[r2SCAN+rVV10] Ba₃SrRu₂O₉ (0 0 1) surface in No. 15 (remark: perhaps lowered by a distortion): surface energy = 1.03 J/m2
[r2SCAN] Ta₅Mo₄Co in No. 123: volume = 16.2 Å³/atom
[PBEsol] Zr₄AlC₃ in No. 194: density = 5.95 g/cm³, energy above competing phases = 7 meV/atom, states at Fermi level = 0.21 per eV per atom
[r2SCAN+rVV10] TlBiTe₂ in No. 166: shear modulus = 20 GPa, Young's modulus = 51 GPa
[r2SCANh] GaNbO4 in C2/m: calculated least direct gap = 5.22 eV, calculated band gap with spin-orbit coupling = 4.94 eV, density = 5.09 g/cm³, energy above competing phases = -14 meV/atom
[the study of a defect (r2SCAN, along one configuration coordinate)] 8H-SiC, point defect Co_Si: width of the defect's emission band at half its height, at 300 K = 0.37 eV, defect's Huang-Rhys factor = 3.1
[r2SCAN] Mo2NiB2 in Immm: bulk modulus = 315 GPa
[r2SCAN] MgPt₅ in No. 65, point defect Ptᵢ (remark: with the framework broken): binding energy of one added Pt atom = -4.68 eV
[HSEsol] Ca₇BeTi₈Te₈O₄₈ in No. 149: net magnetic moment = 0.00 μB/atom
[r2SCAN] θ-TaN in No. 187: density = 15.03 g/cm³, energy above competing phases = 20 meV/atom, cohesive energy = 7.67 eV/atom; vs observed: TaN (hexagonal, P-62m): cohesive energy 7.8 eV per atom (atomization enthalpy at 298 K, thermochemical cycle); TaN (ε, hexagonal, P-62m): density 13800 kg/m³
[G₀W₀@r2SCAN] LaMgH₅ in No. 63: calculated band gap by G0W0 = 3.06 eV
[r2SCAN+rVV10] Cs₃(SeH)Se in No. 14: volume = 36.7 Å³/atom
[r2SCAN] Y2BiO2 in I4/mmm, (001) surface: surface energy = 1.00 J/m2
[HSE06] β-Si₃N₄: calculated least direct gap = 6.01 eV; vs observed: Si3N4 (cubic spinel, Fd-3m): band gap 4.8 eV (powder, soft X-ray absorption and emission spectroscopy)
[r2SCAN] B27 YCu (1 0 2) surface: surface energy = 1.20 J/m2
[r2SCAN] Zr15NbO32 in I222: bulk modulus = 184 GPa
[r2SCAN+rVV10] CaTeO3 in Pca21: bulk modulus = 30 GPa
[RPA, on RPBE's structures] Ti₈ON₇ (1 0 0) surface in No. 225: adsorption energy of CO in the RPA = -0.60 eV
[PBEsol] Sc₃NiSi₃ in No. 12: surface energy of the lowest termination of the easiest face = 1.34 J/m², work function of the lowest termination of the easiest face = 3.10 eV
[PBEsol] Zr₂VAl₃ (213̄1) surface in No. 166: surface energy = 2.05 J/m2
[r2SCAN] zinc blende BePo: volume = 25.3 Å³/atom
[HSE06] Sc₂GeTe₄ in No. 12: formation energy = -1.01 eV/atom
[HSEsol] La11Au12GeBi16 in P1: calculated band gap = 0.00 eV
[r2SCAN] SrCdO2 in Pnma: shear modulus = 50 GPa, Young's modulus = 129 GPa
[r2SCAN] KCu₉Si₄ (0 0 1) surface in No. 140: work function = 3.21 eV
[the study of a defect (r2SCAN, against HSE06's band edges)] SrCaZn2As3 in C2/m, interstitial Se: defect's formation energy in mid-gap, under the growth that favours it = 3.05 eV, interstitial's formation energy in mid-gap, from its element = 0.85 eV
[r2SCAN+rVV10] ScPd in No. 221: formation energy = -0.90 eV/atom; vs observed: formation enthalpy -179 kJ/mol
[the study of adsorption in HSE06+D4 (starting from r2SCAN's structures)] YPdAg (1 3 0) surface in No. 63: adsorption energy of C by HSE06+D4 = 3.21 eV, adsorption energy of CH3 by HSE06+D4 = 0.39 eV, adsorption energy of C less that of CH3 by HSE06+D4 = 2.82 eV
[r2SCAN] Lu₃SnO in No. 221: shear modulus = 27 GPa, Young's modulus = 73 GPa
[HSE06 with spin-orbit coupling where it matters, averaged at 300 K, over all directions] MgCd4Te5 in I-4m2: mean hole mass in HSE06 = 0.61 mₑ
[derived from HSE06, and from the study of doping limits (r2SCAN+rVV10, against HSE06's band edges)] Al₅Sb₃Te₃ in No. 8: span between the two doping limits = 1.02 eV
[HSE06 with spin-orbit coupling where it matters, at 300 K] Ga₂SbP in No. 122: density-of-states mass of the holes in HSE06 = 0.35 mₑ